Simulation summary

SevenNet-l3i5 (machine-learned potential) gives rhombohedral CuSr (space group R-3m) a mean atomic volume of 31.4 A^3/atom.
r2SCAN meta-GGA predicts that ScRhCu2 (space group I4/mmm) has a mean atomic volume of 13.9 A^3/atom.
HSE06 hybrid DFT predicts that orthorhombic V2HfO4 (space group Imma) has a mean atomic volume of 10.4 A^3/atom.
TM gives orthorhombic Cu2ZnMg2O5 (space group Imm2) (remark: doubtful: the cell isn't fully relaxed) a mean atomic volume of 11.7 A^3/atom.
DFT-LDA gives monoclinic CaAsN (space group P2_1/m) a mean atomic volume of 17.5 A^3/atom.
r2SCAN meta-GGA gives orthorhombic W2GeSi3 (space group Amm2) a mean atomic volume of 13.8 A^3/atom.
DFT (PBEsol) gives orthorhombic indium orthotantalate (space group Cmmm) a mean atomic volume of 12.3 A^3/atom. Experiment gives InTaO4 (P2/c) a volume of 11.98 Å³/atom (diffraction).
r2SCAN+rVV10 gives tetragonal CuAg2SbTe4 (space group I-42m) ([100] axis strained uniaxially by -1%) a mean atomic volume of 30.7 A^3/atom.
r2SCAN+SOC predicts that orthorhombic MoTiGe4 (space group F222) has a mean atomic volume of 15.5 A^3/atom.
HSE06 hybrid DFT predicts that monoclinic CdCo2ZrHf (space group C2) has a mean atomic volume of 16.5 A^3/atom.
vdW-DF-C09 gives rhombohedral MgNi2La (space group R-3m) a mean atomic volume of 18.5 A^3/atom.
HSE06 hybrid DFT gives A15 PtNb3 a mean atomic volume of 17.1 A^3/atom. Measurements on it find a volume of 17.13 Å³/atom (diffraction).